Simulation summary

| compound | space group | system | experiment | method | volume [Å³ per atom] |
|---|---|---|---|---|---|
| Mg$_{2}$Au$_{4}$Se$_{3}$S$_{5}$ | P1 | - | - | HSE06 | 20.4 |
| 4H-ZnS | - | at 2.5 gigapascals | ZnS (4-layer polytype, P63mc) at ambient pressure: volume = 19.81 Å³/atom (diffraction) | LDA | 18.0 |